Calculated properties

cubic SrWO3; r2SCAN meta-GGA (remark: without LO-TO splitting); top optical phonon 663 cm⁻¹
tantalum boride (TaB2) (space group P6/mmm), in the unit cell of VB2; GGA-PBEsol (remark: without LO-TO splitting); top optical phonon 978 cm⁻¹
scandium aluminum tungsten oxide (ScAl5WO12) (space group P1); SevenNet-l3i5 (machine-learned potential) (remark: without LO-TO splitting); top optical phonon 850 cm⁻¹
fluorite-type CoSi2 (space group Fm-3m); MACE-MPA-0 (machine-learned potential) (remark: without LO-TO splitting); top optical phonon 316 cm⁻¹
Cs2FCl (space group R-3m); PET-MAD-S 1.6 (machine-learned potential) (remark: without LO-TO splitting); top optical phonon 180 cm⁻¹
B2 NiAl; r2SCAN meta-GGA (remark: without LO-TO splitting); top optical phonon 310 cm⁻¹
Ag2CO3 (space group P2_1/m), (100)-plane biaxial strain: +4.5%; GGA-PBEsol (remark: without LO-TO splitting); top optical phonon 1479 cm⁻¹
2H-InAs; GGA-PBEsol (remark: without LO-TO splitting); top optical phonon 213 cm⁻¹ [measured: InAs (P63mc): highest zone-centre phonon = 217.2 cm⁻¹ (nanostructure, 78 K, Raman scattering)]
ordered Sn0.3Si0.7 (space group Imm2); SevenNet-0 (machine-learned potential) (remark: without LO-TO splitting); top optical phonon 422 cm⁻¹
intermetallic RuPt2Ni (space group P4/mmm), -1.2% [110] uniaxial strain; GGA-PBE (remark: without LO-TO splitting); top optical phonon 211 cm⁻¹
InCuO (space group P4322); GGA-PBEsol (remark: without LO-TO splitting); top optical phonon 590 cm⁻¹
Ga4P3As (space group P-4m2), -2.4% biaxial strain in the (001) plane, other dimensions held; GFN1-xTB (tight binding) (remark: without LO-TO splitting); top optical phonon 364 cm⁻¹
ordered Ga0.25Al0.75As (space group Amm2), (100)-plane biaxial strain: -2.4%; GGA-PBEsol (remark: without LO-TO splitting); top optical phonon 386 cm⁻¹
intermetallic Ni2CuPb (space group P3m1); PET-OMat-S (machine-learned potential) (remark: without LO-TO splitting); top optical phonon 195 cm⁻¹
aluminum indium nitride (Al2InN3) (space group I4/mmm), in the unit cell of Sc2InN3; GGA-PBEsol (remark: without LO-TO splitting); top optical phonon 595 cm⁻¹
molybdenum telluride (MoTe2), atomically thin sheet; RPBE (remark: without LO-TO splitting); top optical phonon 280 cm⁻¹
CdI2-type MgI2 (space group P-3m1), -1.2% biaxial strain in the (0001) plane; CHGNet 0.3.0+D3(BJ) (machine-learned potential) (remark: without LO-TO splitting); top optical phonon 210 cm⁻¹
BiSbO4 (space group Cmmm), P = 4 GPa; GGA-PBE (remark: without LO-TO splitting); top optical phonon 681 cm⁻¹ [measured: BiSbO4 (C2/c) at ambient pressure: highest zone-centre phonon = 783 cm⁻¹ (powder, Raman)]
w-InN, (0001)-plane biaxial strain: +1%; GFN1-xTB (tight binding) (remark: without LO-TO splitting); top optical phonon 426 cm⁻¹ [measured: InN (F-43m): highest zone-centre phonon = 457 cm⁻¹ (film, Raman scattering)]
ordered Zr0.5Ti0.5O2 (space group P2_12_12), -1.5% biaxial (010) strain at constant perpendicular cell length; GGA-PBE (remark: without LO-TO splitting); top optical phonon 788 cm⁻¹ [measured: unstrained Zr0.5Ti0.5O2 (zirconium titanate, Zr/Ti disordered, Pbcn): highest zone-centre phonon = 790 cm⁻¹ (powder, Raman spectroscopy)]
aluminum silver oxide (AlAgO3) (space group Pm-3m); GGA-PBEsol (remark: without LO-TO splitting); top optical phonon 775 cm⁻¹
AgO4I (space group I-42m), +2% biaxial (001) strain at constant perpendicular cell length; vdW-DF (remark: without LO-TO splitting); top optical phonon 647 cm⁻¹
cinnabar-type HgTe, (0001)-plane biaxial strain: +1%; GGA-PBE (remark: without LO-TO splitting); top optical phonon 170 cm⁻¹ [measured: HgTe (zinc blende, F-43m): highest zone-centre phonon = 116 cm⁻¹ (film, 1.5 K, resonant Raman scattering)]
rock-salt ScN (space group Fm-3m); DFT-LDA (remark: without LO-TO splitting); top optical phonon 315 cm⁻¹ [measured: ScN (Fm-3m): highest zone-centre phonon = 340.7 cm⁻¹ (film, spectroscopic ellipsometry)]
ordered Hg0.5Zn0.5S (space group P3m1), +1.6% [0001] uniaxial strain; PET-MAD-S 1.6 (machine-learned potential) (remark: without LO-TO splitting); top optical phonon 317 cm⁻¹
cubic SrTiO3; optB88-vdW (remark: without LO-TO splitting); top optical phonon 530 cm⁻¹ [measured: highest zone-centre phonon = 546 cm⁻¹ (cubic perovskite, earlier experimental reports)]
δ′-NbN (space group P63/mmc); MACE-MPA-0 (machine-learned potential) (remark: without LO-TO splitting); top optical phonon 613 cm⁻¹
ordered GaP0.5As0.25Sb0.25 (space group Cm); GFN1-xTB (tight binding) (remark: without LO-TO splitting); top optical phonon 315 cm⁻¹
intermetallic ZrAu2 (space group I4/mmm); r2SCAN meta-GGA (remark: without LO-TO splitting); top optical phonon 185 cm⁻¹
ordered TiSi0.5Ge0.5 (space group P2/m), (001)-plane biaxial strain: -1.5%; GGA-PBEsol (remark: without LO-TO splitting); top optical phonon 366 cm⁻¹
Sr2ZrSnO6 (space group Amm2); SevenNet-0+D3(BJ) (machine-learned potential) (remark: without LO-TO splitting); top optical phonon 761 cm⁻¹
ordered Sn0.5Si0.5O2 (space group P2_1); MACE-MPA-0 (machine-learned potential) (remark: without LO-TO splitting); top optical phonon 1034 cm⁻¹